DFT results

Compound & Space group & System & Method & Result & measured \\
\hline
rock-salt CaSe & Fm-3m & at 1.5 GPa & optB88-vdW & harmonic average of the effective mass of holes over crystal directions 0.395 m0 & - \\
wurtzite BN & - & - & DFT (LDA) & computed smallest direct gap 8.181 eV & BN (hexagonal (layered), P63/mmc): smallest direct gap = 6.42 eV (film, 300 K, photocurrent excitation spectroscopy) \\
cubic BAs & F-43m & +1.2% biaxial strain in the (110) plane & MACE-MPA-0 (machine-learned potential) & V/N 14.1 Å^3/atom & unstrained BAs (F-43m): volume = 13.63 Å³/atom (diffraction) \\
InKSe2 & I4/mcm, no. 140 & - & DFT (LDA) & V/N 25.9 Å^3/atom & InKSe2 (C2/c): volume = 31.17 Å³/atom (diffraction) \\
GaCu2 & I4/mmm & - & DFT-PBEsol & crystal density 8.771 g/cm3; mean distance to the closest neighbouring atom 2.529 angstrom; cell length a 3.046 angstrom; c-axis length 8.035 angstrom; mean bond length between the Ga site and its 10 nearest neighbours 2.567 angstrom & - \\
HfAu2Al & Fm-3m & - & DFT (LDA) & V/N 17.1 Å^3/atom & - \\
AlGa2P2Sb & I-4m2, no. 119 & at the lattice parameters of Ga2AlP2As & DFT (LDA) & CBM effective mass 0.16 m0 & - \\
body-centered cubic Rb & - & at p = 6 GPa & DFT-PBE & V/N 46.5 Å^3/atom & Rb (Im-3m) at ambient pressure: volume = 88.14 Å³/atom (77 K, diffraction) \\